Task: estimate the PBE+U result for Fe4Se3F5 (Cmcm) (remark: not the ground state).
Answer: density of states within about 0.4 eV of the Fermi level 0.222 states/eV per atom, spin polarisation near the Fermi level 47.53 % and largest spin moment on one atom 3.588 μB

Task: estimate the GLLB-SC result for LiScAs2O7 (C2) (+2.4% uniaxial strain along [100]).
Answer: mean electron mass 0.66 electron masses

Task: estimate the LDA result for NbSi4Ti3 (Pmmm).
Answer: lattice constant a 3.524 Å, lattice constant b 4.262 Å, lattice constant c 7.540 Å, density 5.115 g/cm³ and mean distance to the nearest neighbour 2.571 Å

Task: estimate the GGA-PBE result for Cl6Cs2PbSn (P4/mmm).
Answer: mean electron mass 0.23 electron masses

Task: estimate the MACE-MPA-0 (machine-learned potential) result for Mo3O8W (R-3).
Answer: elastic constant C44 83.05 GPa, Poisson's ratio (Hill average) 0.322, longitudinal speed of sound in a polycrystal 7.067 km/s, transverse speed of sound in a polycrystal 3.621 km/s and elastic Debye temperature 534.9 K

Q: What does GGA-PBE give for HfRe2W2Zr (Imm2) (remark: doubtful: it includes the strain energy of another functional's geometry)?
A: The energy of formation is -0.27 eV per atom.

Q: What does HSE06@PBE give for a free-standing 2D crystal of MoSe2 (molybdenum diselenide) (-0.5% biaxial strain in its plane)?
A: The ionization potential is 5.37 eV.

Q: What does GGA-PBE give for Ag3Bi2ScSe6 (P-3m1) (remark: doubtful)?
A: The hole mass (harmonic mean over directions) is 0.317 m_e.

Task: estimate the GGA-PBE result for a free-standing 2D crystal of LaBr2 (lanthanum dibromide) (+4% biaxial strain in its plane).
Answer: mean distance to the nearest neighbour 3.094 Å, height between the outermost atoms 3.671 Å, shortest distance from La to its first shell of neighbours 3.094 Å and longest distance from La to its first shell of neighbours 3.094 Å

Q: What does SevenNet-0 (machine-learned potential) give for Co12P7Ta2 (P-6)?
A: The volume is 11.4 Å³ per atom.

Q: What does PW91 give for Ge2HfO8Ti (Pm) (remark: doubtful)?
A: The mean electron mass is 4.99 electron masses.

Task: estimate the r²SCAN result for AlN (F-43m) (+2% biaxial strain in the (111) plane).
Answer: energy relative to the unstrained cell 13.10 meV/atom and mean in-plane stress, positive in tension 9.719 GPa

Task: estimate the LDA result for WSSe (P-3m1).
Answer: computed band gap 0.67 eV
When WSSe (P3m1) is measured, the optical gap is 1.89 eV (film, 1 layer, 4 K, reflectance contrast and photoluminescence).

Q: What does MACE-MPA-0 (machine-learned potential) give for AuGaSe2 (P3m1) (remark: without LO-TO splitting)?
A: The top optical phonon is 229 cm⁻¹.

Q: What does r²SCAN give for RbSr3AsSe2 (P4/mmm) (-3% biaxial strain in the (001) plane)?
A: The density of states within about 0.2 eV of the Fermi level is 0.177 states/eV per atom, the energy relative to the unstrained cell is 17.42 meV/atom and the mean in-plane stress, positive in tension is -2.655 GPa.

Q: What does GGA-PBE give for Ge2PbSn (R3m) (+1% uniaxial strain along [0001])?
A: The lattice constant a is 4.457 Å, the lattice constant c is 22.10 Å, the density is 6.174 g/cm³, the mean distance to the nearest neighbour is 2.720 Å, the shortest distance from Pb to its first shell of neighbours is 2.756 Å and the longest distance from Pb to its first shell of neighbours is 2.792 Å.